{"compound": "Cd6BeS7", "space_group": "R3", "method": "optPBE-vdW", "calculated energy gap [eV]": 1.3}
{"compound": "BiY", "space_group": "Pm-3m", "method": "GGA-PBEsol", "calculated energy gap [eV]": 0.0, "experiment": "BiY (Fm-3m): band gap 0 eV (metallic, no gap)"}